Within PET-OMat-S (machine-learned potential), Mg3SSeTe (space group P3m1, No. 156) is found to have a C44 of 11.75 GPa, an isotropic Poisson ratio (VRH) of 0.344, a polycrystalline longitudinal sound velocity of 4.481 km s⁻¹, a polycrystalline transverse sound velocity of 2.185 km s⁻¹ and a Debye characteristic temperature from elastic data of 240.9 K. Within PET-OMat-S (machine-learned potential), Cs3RbBrICl2 (space group P4/mmm, No. 123) is found to have a C44 of 3.43 GPa. fcc platinum was studied in DFT (PBEsol), where its C44 equals 76.83 GPa. In the lab, Pt (Fm-3m) shows a C44 of 76 GPa (fcc). stishovite (silica) was studied in SevenNet-0 (machine-learned potential), where its C44 equals 214.9 GPa, its isotropic Poisson ratio (VRH) equals 0.226, its polycrystalline longitudinal sound velocity equals 11.91 km s⁻¹, its polycrystalline transverse sound velocity equals 7.082 km s⁻¹ and its Debye characteristic temperature from elastic data equals 1166 K. As measured, SiO2 (P42/mnm) has a C44 of 258 GPa (stishovite, Brillouin scattering), a Poisson's ratio of 0.217 (single crystal, Hill average of measured single-crystal constants), a longitudinal speed of sound of 11.92 km/s (stishovite, 300 K), a transverse speed of sound of 7.16 km/s (stishovite, 300 K) and a Debye temperature of 1217 K (stishovite, from elastic constants, from room-temperature mean sound velocity).